Computed values

compound  symmetry  case  functional  remark  result  measured
LiRhGa2  Fm-3m  -  PBEsol  doubtful: two programs disagree under PBEsol  electrical resistivity at 300 K 16.3 μΩ cm  -
KTlO$_2$  #164  constrained to the KInO$_2$ lattice  HSE06  -  calculated E$_{gap}$ 2.42 eV  -
ScBiSb$_2$Te$_6$  #160  -  r2SCAN+rVV10  -  lowest q = 0 optical phonon frequency ν$_{opt}$ (minus sign if imaginary) 16.36 cm^-1  -
Mo$_3$Ge  #123  -  HISS  -  average volume per atom 14.9 Å3/atom  -
TiIn4N5  I-4m2  -  TM  -  average volume per atom 15.0 Å3/atom  -
PbBi$_2$HfO$_6$  #146  -  r2SCAN  -  static ε$_r$ 44.9  -
NbTa2Mo  F-43m  -  HISS  without LO-TO splitting  highest Γ-point phonon frequency 221 cm^-1  -
tetragonal scheelite BiVO$_4$  -  -  HSE06  without LO-TO splitting  highest Γ-point phonon frequency 858 cm^-1  BiVO4 (monoclinic scheelite (clinobisvanite), C2/c): highest zone-centre phonon 826 cm⁻¹ (powder, Raman spectroscopy)